Calculations on B1 yttrium nitride (+1.5% (001) biaxial strain, out-of-plane dimension fixed) with HISS yield a theoretical smallest direct gap of 2.156 eV, a ΔE vs. the undeformed cell of 8.579 meV per atom and an average in-plane stress (tensile positive) of 6.063 GPa. Experimentally, unstrained YN (Fm-3m) has a smallest direct gap of 1.45 eV (powder, optical absorption edge).

With HSE06, we obtain for Zr$_{4}$Fe$_{2}$Pd$_{2}$Bi$_{3}$Sb [#5] a theoretical smallest direct gap of 1.329 eV.

Calculations on ordered ZnSe$_{0.2}$Te$_{0.8}$ [#160] with r2SCAN+D3(BJ)-ATM yield a theoretical smallest direct gap of 1.205 eV.

Calculations on ordered Ga$_{0.25}$Al$_{0.75}$As$_{0.75}$P$_{0.25}$ [#160] with r2SCAN-L yield a theoretical smallest direct gap of 1.646 eV.

Calculations on ordered Ba$_{0.5}$Ca$_{0.5}$As [#187] (+1% [1-100] uniaxial strain) with HSEsol+SOC yield a theoretical smallest direct gap of 1.080 eV, a ΔE vs. the undeformed cell of 0.606 meV per atom and a tension-positive uniaxial stress of 0.635 GPa.

Calculations on ordered Cd$_{0.875}$Zn$_{0.125}$S [#156] with DD-RSH-CAM yield a theoretical smallest direct gap of 2.773 eV.

With DD-RSH-CAM, we obtain for PdAl$_{2}$F$_{6}$ [#225] (at the lattice parameters of PdTl$_{2}$F$_{6}$) a theoretical smallest direct gap of 3.323 eV.

Calculations on ordered AlP$_{0.75}$As$_{0.25}$ [#115] (-1.6% [100] uniaxial strain) with HSE06 yield a theoretical smallest direct gap of 2.119 eV.